In4SeS3 (P3m1, trigonal) / PET-OMat-S+D3(BJ) (machine-learned potential) / heat of formation -0.57 eV/atom
AlMn3Mg2Te8 (R-3m, rhombohedral) / GGA-PBEsol / heat of formation -0.30 eV/atom
HfZrPbBaO6 (Pmmm, orthorhombic) / DFT-LDA (remark: doubtful: it includes the strain energy of another functional's geometry) / heat of formation -3.23 eV/atom
WMoS2Se2 (Pm), +3% biaxial strain in the (001) plane / GW (G0W0 from PBE) / theoretical energy gap 1.00 eV; vs expt.: WMoS2Se2 (alloy, P63/mmc): optical gap = 1.74 eV (nanostructure, UV-Vis absorbance)
AlGa2NAs2 (P3m1, trigonal), -1.5% equibiaxial strain in (0001) / PBEsol+D3(BJ) / density of states N(E) averaged over approximately E_F ± 0.2 eV 0.106 states/eV per atom
InF3 (Pm-3m), on the lattice of ScF3 / PBE0 / theoretical minimum direct band gap 8.607 eV; vs expt.: unstrained InF3 (R-3c): band gap = 8.2 eV
Hf4CN3 (C2/m, monoclinic), C2/m (form 1) before relaxation / DFT-LDA / theoretical energy gap 0.00 eV
GaMnS2I (P2/m, monoclinic), lattice parameters set to MnGaSe2I values / r²SCAN / largest atomic spin magnetic moment 4.403 μ_B